DFT results

rhombohedral B₆BrK₃O₁₀ [R3m] was studied in r2SCAN+rVV10, where its cohesive energy equals 6.10 eV/atom.
In the lab, Cr2GaC (P63/mmc) shows a bulk modulus of 188 GPa (powder, synchrotron XRD in a diamond anvil cell to 50 GPa). hexagonal Cr₂GaC (chromium gallium carbide) [P6₃/mmc] was studied in PBEsol, where its bulk modulus K equals 193 GPa.
Within optB86b-vdW, foordite (tin niobate) is found to have a ΔE_f of -2.55 eV/atom.
As measured, SbO2 (Pna21) has a volume of 12.90 Å³/atom (diffraction). alpha-antimony(III,V) oxide was studied in PBE+D3, where its V/N equals 13.2 Å3/atom.
Within r2SCANh, beryllonite (sodium beryllium phosphate) is found to have a computed minimum vertical gap between the valence and conduction bands of 7.50 eV.
Within HSE06, orthorhombic Al₂W₃O₁₂ (aluminum tungstate) [Pbcn] is found to have a computed minimum vertical gap between the valence and conduction bands of 6.25 eV.
rhombohedral CsGeBr3 [R3m] was studied in LAK, where its V/N equals 37.6 Å3/atom.
As measured, CdO (Fm-3m) has a highest zone-centre phonon of 262 cm⁻¹ (rocksalt, infrared measurements). Within BLYP, CdO [Fm-3m] (remark: without LO-TO splitting) is found to have a highest phonon wavenumber at q = 0 (without LO–TO splitting) of 204 cm⁻¹.
When HgCr2S4 (Fd-3m) is measured, a = 10.252 Å (normal cubic spinel, 300 K, powder XRD). Within r²SCAN, HgCr2S4 [Fd-3m] is found to have a lattice constant a of 10.295 Å.
In the lab, CaC2 (I4/mmm) shows a formation enthalpy of -59.8 kJ/mol (C11, 298 K). tetragonal CaC₂ (calcium acetylide) [I4/mmm] was studied in PET-OMATPES (a learned potential that was trained on r2SCAN), at its own relaxed structure and not DFT's, where its ΔE_f equals -0.14 eV/atom.
As measured, C (Fd-3m) has a volume of 5.67 Å³/atom (303 K, diffraction). Within r2SCAN-L, diamond (carbon) is found to have a V/N of 5.7 Å3/atom.
Within HSE06, barite-type lead sulphate is found to have a computed energy band gap of 5.59 eV.
Measurements on Ce15B8N25 (R-3c) find a volume of 13.38 Å³/atom (diffraction). Ce15B8N25 [R-3c] was studied in HSEsol, where its V/N equals 12.4 Å3/atom.
When LaAl3 (P63/mmc) is measured, a = 6.667, c = 4.616 Å (Ni3Sn type, X-ray powder diffraction). Within BEEF-vdW, Ni3Sn-type LaAl3 [P63/mmc] is found to have a lattice constant a of 6.699 Å and a unit-cell parameter c of 4.599 Å.
In the lab, LaPO4 (P21/c) shows a shear modulus of 53 GPa (monazite), a Young's modulus of 133 GPa (polycrystal) and a Poisson's ratio of 0.28 (monazite). monoclinic lanthanum orthophosphate was studied in PBE0, where its shear modulus (isotropic average) equals 52.7 GPa, its E_iso equals 137 GPa, its ν_iso equals 0.297, its elastic stiffness coefficient c11 equals 247 GPa, its elastic stiffness coefficient c12 equals 73.5 GPa and its elastic stiffness coefficient c13 equals 71.3 GPa.
Experimentally, ErPt2 (Fd-3m) has a volume of 18.11 Å³/atom (diffraction). ErPt₂ Laves phase was studied in HSE06, where its V/N equals 18.2 Å3/atom.
In the lab, HgCl2 (Pnma) shows a = 12.735, b = 5.963, c = 4.325 Å (diffraction, on the paper's own axes). Within HSE06, orthorhombic HgCl₂ (mercury dichloride) [Pnma] (remark: it relaxed far from the starting structure) is found to have a lattice constant a of 13.927 Å, a b-axis length of 6.591 Å and a unit-cell parameter c of 4.243 Å.
In experiments on CeO2 (Fm-3m), the volume is 13.18 Å³/atom (298 K, diffraction). ceria (CeO2) [Fm-3m] was studied in r²SCAN, where its V/N equals 13.4 Å3/atom.
tetragonal cesium superoxide was studied in LAK, where its spin magnetic moment of O equals 0.33 μB.
In experiments on Cr3C2 (Pnma), the cohesive energy is 5.59 eV per atom (from measured formation heat and elemental cohesive energies). Within r²SCAN, orthorhombic Cr₃C₂ (chrome carbide) [Pnma] is found to have a cohesive energy of 5.14 eV/atom.
Experimentally, Gd4GaSbS9 (Aea2) has a band gap of 2.41 eV (orthorhombic). Gd4GaSbS9 [Aea2] (on the r2SCAN structure) was studied in LC-ωPBE, where its computed minimum vertical gap between the valence and conduction bands equals 7.96 eV.
Measurements on Ni3Al (Pm-3m) find a formation enthalpy of -162 kJ/mol, or -0.4198 eV/atom (solution calorimetry). Within r2SCAN+D4, γ′-Ni3Al [Pm-3m] is found to have a ΔE_f of -0.43 eV/atom.
As measured, InBr (Cmcm) has a formation enthalpy of -41.9 kcal/mol, or -0.908 eV/atom (298 K). Within r2SCAN0, orthorhombic InBr (indium(I) bromide) [Cmcm] is found to have a ΔE_f of -0.81 eV/atom.
Within r2SCAN-L, Heusler GaNbNi₂ is found to have a ΔE_f of -0.32 eV/atom.
In the lab, B4C (R-3m) shows a static permittivity of 10 (rhombohedral). Within revPBE, rhombohedral boron carbide is found to have a static dielectric constant κ of 9.2.
In the lab, CuSe2Tl (I-42d) shows a volume of 24.81 Å³/atom (diffraction). chalcopyrite CuSe₂Tl was studied in r2SCAN+rVV10, where its V/N equals 25.2 Å3/atom.
Experiment gives RhSb3 (Im-3) a formation enthalpy of -135.2 kJ/mol (powder, high-temperature direct synthesis calorimetry). skutterudite rhodium triantimonide was studied in revPBE+D3, where its ΔE_f equals -0.36 eV/atom.
Within PBE0, Ca5(PO4)3F [P63/m] is found to have a computed minimum vertical gap between the valence and conduction bands of 8.23 eV.
As measured, CuBr (F-43m) has a volume of 23.03 Å³/atom (diffraction). zinc blende cuprous bromide was studied in AM05, where its V/N equals 22.1 Å3/atom.
When LiGaSe2 (Pna21) is measured, a = 6.832, b = 8.237, c = 6.535 Å (diffraction, on the paper's own axes). β-NaFeO2-type lithium selenogallate was studied in revPBE, where its lattice constant a equals 7.031 Å, its b-axis length equals 8.452 Å and its unit-cell parameter c equals 6.729 Å.
In experiments on HgIn2Te4 (I-42m), the band gap is 0.9 eV (defect stannite, single crystal, 300 K, direct, E perpendicular to c, electroreflectance). tetragonal HgIn₂Te₄ [I-42m] (on the r2SCAN+rVV10 structure) was studied in r2SCAN with spin-orbit coupling, by independent particles and with the shift to HSE06's gap, where absorption reaches 1 per μm, where its computed optical band gap equals 1.08 eV.
Experiment gives BeAl2O4 (Pnma) a formation enthalpy of -2298.5 kJ/mol (chrysoberyl, 298 K). chrysoberyl (beryllium aluminum oxide) was studied in PBEsol, where its ΔE_f equals -3.03 eV/atom.